r2SCAN run on WMo2 intermetallic [Fmmm] finished: shear modulus = 139 GPa, Young's modulus = 359 GPa
r2SCAN+rVV10 run on barium zirconium telluride (BaZrTe3) [Pnma], (101) surface plane finished: ionization potential = 4.8 eV
r2SCAN run on NiAs-type CuSn [P63/mmc] finished: spin polarisation of the current, negative for the minority spin = 0.00 %, lowest plasma frequency of any direction = 7.28 eV, highest plasma frequency of any direction = 8.59 eV, resistivity times mean free path = 9.4 10⁻¹⁶ Ω m², resistivity times mean free path, along the best axis = 8.7 10⁻¹⁶ Ω m², resistivity times mean free path, along the worst axis = 11.3 10⁻¹⁶ Ω m²
r2SCAN run on Pb7BeSn24Te32 [R3m] finished: net magnetic moment = 0.0 μB per atom
r2SCAN run on RhSnS [Pbca] finished: calculated least direct gap = 0.67 eV
RPBE run on Mn2GaC MAX phase [P63/mmc], (0001) surface (remark: on the Mn side of (0001), next to Mn) finished: energy of N2's fragments side by side in RPBE = 0.97 eV
r2SCAN+U run on uranium molybdenum oxide (UMoO5) [Pcca] finished: net magnetic moment = 0.0 μB per atom
r2SCAN+rVV10 run on uranium tantalum carbide (UTaC2) [I41/amd] finished: volume = 13 Å³ per atom
DD-r2SCANH with spin-orbit coupling run on barium tin sulfide (Ba2SnS4) [P21/c] finished: excess of the least direct gap over the band gap by DD-r2SCANH = 0.00 eV
r2SCAN run on praseodymium silicide (Pr3Si2) [P4/mbm], (111) surface plane finished: surface energy = 1.1 J/m²
r2SCAN+rVV10 run on YZrBi intermetallic [I4/mmm] finished: density = 8.20 g/cm³, energy above competing phases = 53 meV/atom, cohesive energy = 5.00 eV/atom, states at Fermi level = 0.80 per eV per atom
r2SCAN run on yttrium nickel germanide (Y3Ni2Ge3) [Cmcm] finished: formation energy = -0.9 eV per atom
r2SCAN+rVV10 run on Y4As3Se [I4/mmm] finished: elongation of the equilibrium shape = 1.04, flatness of the equilibrium shape = 1, mean surface energy of the equilibrium shape = 0.868 J/m², formation energy of a 5 nm particle = -1.750 eV per atom, sphericity of the equilibrium shape = 0.81
r2SCAN run on Pr2MgIr2 intermetallic [Immm] finished: volume = 23 Å³ per atom
r2SCAN run on Co2O(AsO4) [I41/amd] finished: volume = 12 Å³ per atom
r2SCAN run on zinc hafnium nitride (ZnHfN2) [P3m1] finished: flatness of the equilibrium shape = 1.03
r2SCAN run on Ta4Ru intermetallic [I4/m], (310) surface plane (remark: on (310), next to Ta) finished: barrier to splitting adsorbed H2O in r2SCAN = 0.31 eV, energy of H2O's fragments side by side in r2SCAN = -3.11 eV, transition-state energy for splitting H2O in r2SCAN = -0.551 eV
r2SCAN+rVV10 run on strontium lanthanum telluride (SrLa3Te4) [Cmmm] finished: density = 6.14 g/cm³, energy above competing phases = 26 meV/atom, cohesive energy = 4.95 eV/atom, states at Fermi level = 0.56 per eV per atom
B3LYP run on yttrium niobium vanadium oxide (Y8NbV7O32) [I-4] finished: volume = 12 Å³ per atom
r2SCAN+U run on Zn4Cr3V(P2O7)4 [P1] (remark: the magnetic order is undecided) finished: largest atomic moment = 3.15 μB, magnetisation = 0.17 T, lead of parallel spins over the best other order = 0.0 meV per magnetic atom
r2SCAN+U run on perovskite dysprosium cobaltite finished: volume = 10 Å³ per atom [experiment: volume 10.35 Å³/atom (diffraction)]
r2SCAN+rVV10 run on cesium gadolinium zinc telluride (CsGdZnTe3) [Cmcm] finished: electrons' distance to the next band at their edge = 0.12 eV, holes' least distance to the next band, among the states near their edge = 0.15 eV, hole mass in the lightest direction = 0.19 mₑ, hole mass in the heaviest direction = 2.67 mₑ, distance from the holes' edge to the other spin's = 0.00 eV, holes' distance to the next band at their edge = 0.21 eV
r2SCAN+rVV10 run on Ni11Ge2Se4 [P4mm] finished: exfoliation energy = 30.9 meV/Å²
r2SCAN run on Ni2TiO4 (nickel orthotitanate) [Fd-3m], (100) surface plane (remark: may be polar) finished: surface energy = 2.1 J/m²
r2SCAN run on LaSiO3F [P-62c] finished: net magnetic moment = 0.0 μB per atom
vdW-DF-cx run on AsTeSe2 [P1] finished: calculated band gap = 0.4 eV
an estimate of Ce³⁺'s light (r2SCAN+U ΔSCF and a learned potential's force constants, scaled to measurement) run on K2NiF4-type dicalcium silicate [I4/mmm] finished: estimated energy of Ce³⁺'s 5d-4f emission = 2.88 eV
r2SCAN run on GeF2 (germanium difluoride) [P212121] finished: bulk modulus = 13 GPa
HSE06 run on In6TeO12 [R-3] finished: volume = 12 Å³ per atom
HSE06 run on CaAlF5 (calcium pentafluoroaluminate) [P21/c] finished: calculated least direct gap = 9.65 eV
r2SCAN+rVV10 run on La4GeAsTe2 [P2/m] finished: net magnetic moment = 0.0 μB per atom
r2SCAN run on barium gadolinium oxide (BaGdO2) [R-3m] finished: volume = 17 Å³ per atom